DFT results

GGA-PBEsol gives Zn7S3Te4 (space group Imm2) (+3% shear strain between [001] and [100]) a calculated Eg (direct) of 0.607 eV.

In experiments on Li3Sb (Fm-3m), the smallest direct gap is 3.1 eV (film, optical). GW (G₀W₀@PBE) gives beta-lithium antimonide (+3% biaxial strain in the (001) plane, other dimensions held) a calculated Eg (direct) of 2.828 eV.